Crystal & Symmetry & System & Functional & Remark & Result & lab value \\
\hline
Cd2HgTe3 & Cc & Pb_Hg, 1/6 substitution & DFT (PBEsol) & - & ΔE_sub 0.28 eV & - \\
rhombohedral double perovskite Ba2BiTaO6 & - & O_i^×, 40-atom host supercell & HSE06 hybrid DFT & - & calculated largest spacing between adjacent energy levels near the Fermi level 3.822 eV; calculated energy separation between the highest filled and lowest empty states 3.822 eV & Ba2BiTaO6 (R-3): band gap 3.2 eV (film, 40 nm, optical absorption) \\
Pt4Ni3Al2 & C2/m & Va_Ni^× (next to 4 Al and 8 Pt), 36-atom supercell, referenced to the pure elements & r2SCAN+rVV10 & doubtful: it includes the strain energy of another functional's geometry & defect formation energy 0.23 eV & - \\
(001)-oriented SnGe2 surface & I41/amd & 13.5 Å layer with hydrogen surface passivation & r2SCAN+D3(BJ)+SOC & - & calculated lowest direct bandgap 0.391 eV & - \\
BaMg2Au2 & I4/mmm & Ni_Au, 1/10 substitution & r2SCAN+rVV10 & - & ΔE_sub 1.74 eV & - \\
Ba4CaZn & P4/mmm & (101) surface, 8.0 Å film & vdW-DF2 & - & workfunction 2.76 eV & - \\
Ag2CdSnS2Se2 & Fmm2 & - & SevenNet-l3i5 (machine-learned potential) & - & ΔE_f -0.35 eV per atom & - \\
PtAgBi6 & R-3 & Au substituting for Ag, 1 in 4 & r2SCAN meta-GGA & doubtful & electronic density of states near the Fermi level (within about 0.4 eV) 0.447 states/eV per atom & - \\
Mg4CdZnO6 & C2/m & - & revPBE0 & - & calculated largest spacing between adjacent energy levels near the Fermi level 4.963 eV; calculated energy separation between the highest filled and lowest empty states 4.963 eV & - \\
BeZnS2 & Pna21 & Sb_Zn, 1/8 substitution & r2SCAN meta-GGA & - & ΔE_sub 4.10 eV & - \\
HfNi2Si2 & I4/mmm & Mg_Hf, 1/5 substitution & HSE06 hybrid DFT & - & electronic density of states near the Fermi level (within about 0.4 eV) 0.338 states/eV per atom & - \\
DySI & Pmmn & freestanding sheet, thickness of 2 layers & PET-OMat-S+D3(BJ) (machine-learned potential) & not the ground state & cleaving energy 0.22 J m-2 & - \\
YAl2InN4 & P2/m & - & HSE06 hybrid DFT & - & mean bond length at the Al site for 6-fold coordination 2.112 Å & - \\
(10-10)-oriented Mg3Sc3Pd2Au surface & P-62m & film thickness 12.4 Å & r2SCAN meta-GGA & - & γ_surf 1.25 J m-2 & - \\
CaCu2Al & - & (11-20)-oriented slab, roughly 10 Å in thickness, outermost Al sites occupied by Sn & SCAN+rVV10 & - & electronic density of states near the Fermi level (within about 0.2 eV) 0.405 states/eV per atom & - \\
Mg5PdZn2 & Fmmm & neutral Pd vacancy, 32-atom cell, from the pure elements & r2SCAN meta-GGA & - & defect formation energy 2.04 eV & - \\
(100)-oriented BaMg2Si2 surface & I4/mmm & film thickness 11.5 Å & HSEsol & - & calculated band gap E_g 0.00 eV & - \\
Ca2AgSi3 & Fmmm & Pd_Ag, 1/4 substitution & DFT (PBEsol) & - & ΔE_sub -1.28 eV & - \\
Pd3PtZnCd & I4/mmm & - & PET-OMat-S (machine-learned potential) & - & ΔE_f -0.31 eV per atom & - \\
Mn3Fe4 & R3 & Al_Fe (site 2 of 2), 1/20 substitution & HISS & doubtful: the cell isn't fully relaxed & electronic density of states near the Fermi level (within about 0.4 eV) 0.277 states/eV per atom; spin polarisation near the Fermi level -14.87 %; net spin magnetisation per cell 120.5 μ_B; highest spin moment of any atom 4.244 μ_B & - \\
La3AuZn2 & P4/mmm & - & PET-OMAD-S (machine-learned potential) & doubtful: it relaxed to a cell whose proportions differ from the given one's by over 8% & Hill shear modulus 13.58 GPa; VRH Young's modulus 37.61 GPa; second-order elastic constant C11 70.96 GPa; second-order elastic constant C12 61.97 GPa; second-order elastic constant C13 47.63 GPa; second-order elastic constant C33 54.19 GPa & - \\
TaCo2Ni & I-4m2 & - & r2SCAN meta-GGA & - & volume 12.2 Å³ per atom & - \\
(100)-oriented BaFeRhAs2 surface & I-4m2 & film thickness 7.9 Å & mTASK & - & magnetization M 0.53 μ_B/atom & - \\
CdSnO3 & R3c & (11-20) surface, 8.3 Å film & HSE06 hybrid DFT & - & calculated band gap E_g 2.22 eV & bulk CdSnO3 (Pnma): band gap 3.0 eV (powder) \\